DFT results

Compound, Symmetry, Case, Functional, Remark, Result, experimental value
Ga₅AlNP₂As₃, "Cm, No. 8", -, r2SCAN, -, energy relative to the composition-weighted average of Ga₆NP₂As₃ and Al₆NP₂As₃ in their Cm forms -26.32 meV atom⁻¹, -
CdSiN₂(11-20) surface, "R3m, No. 160", d_slab = 6.3 Å, PBE, -, electron affinity (EA) 4.49 eV, -
wurtzite HgS, "P6₃mc, No. 186", -, PBE, doubtful: it includes the strain energy of another functional's geometry, ΔE_f -0.17 eV atom⁻¹, "HgS (P3121): formation enthalpy = -58.2 kJ/mol (298 K, red form)"
4H-ZnS(11-20) surface, "P6₃mc, No. 186", d_slab = 9.5 Å, r2SCAN, -, ionization potential 6.39 eV, ZnS (phase not stated): ionisation energy = 7.5 eV (photothreshold)
GaIn₃Te₂Se₂, "C2, No. 5", -, PBEsol, without LO-TO splitting, highest-frequency Γ mode without LO–TO splitting 238 cm^-1, -
LiOH, "P4/nmm, No. 129", -, MACE-MPA-0+D3(BJ) (machine-learned potential), -, volume per atom 8.9 A^3/atom, volume = 9.08 Å³/atom (diffraction)
WMoTe4, C2/m, "sheet, 2 layers", rev-vdW-DF2, -, electron affinity (EA) 3.97 eV, -
Zn₂EuAs₂, "P-3m1, No. 164", -, PBEsol, doubtful, DOS within ~0.4 eV of E_F 0.544 states/eV per atom; DOS spin polarization near E_F 75.53 %, -